Co3NiSi8 in Pm-3m, No. 221 / isotropic Eliashberg theory in r2SCAN / isotropic Eliashberg T_c (r2SCAN, SOC-corrected where applicable): 0.0 K
GeNdSi in Imma, No. 74, (015) surface plane / r2SCAN (remark: perhaps lowered by a distortion) / γ_surf: 0.7 J/m^2
Ge2Mn3Ni7 in I4/mmm, No. 139 / r2SCAN / mass density: 8.46 g/cm³ / formation energy with respect to competing phases: 25 meV/atom / E_coh per atom: 4.43 eV per atom / density of states at the Fermi level: 0.42 per eV per atom
K4Na2O6Te in P21/c, No. 14 / r2SCAN+rVV10 / volume per atom: 15 Å³/atom; vs experiment: volume = 15.38 Å³/atom (diffraction)
Ag2Se2Sr in P-3m1, No. 164 / r2SCAN / bulk modulus: 53 GPa
MgCd3Te4 in Amm2 / r2SCAN+rVV10 / largest principal value of the r2SCAN BTE lattice thermal conductivity tensor at 300 K: 4.15 W m-1 K-1
YInO3 (yttrium indate) in P63cm, No. 185 / Boltzmann equation in the hybrid HSE06 / off-diagonal fraction κ_OD/κ_L at 300 K from phonon Boltzmann transport at the HSE06 level: 5.05 % / max-to-min anisotropy ratio of the phonon thermal conductivity at 300 K from HSE06 BTE calculations: 1.09 / smallest eigenvalue of κ_lat (HSE06, phonon BTE, T = 300 K): 11.21 W m-1 K-1 / mean relative phonon linewidth at 300 K (HSE06): 2.0 % / average κ_L at 300 K (HSE06, BTE): 11.53 W m-1 K-1
Zr(SO4)2 (zirconium disulfate) in Pnma, No. 62 / r2SCAN / volume per atom: 12 Å³/atom; vs experiment: volume = 11.60 Å³/atom (diffraction)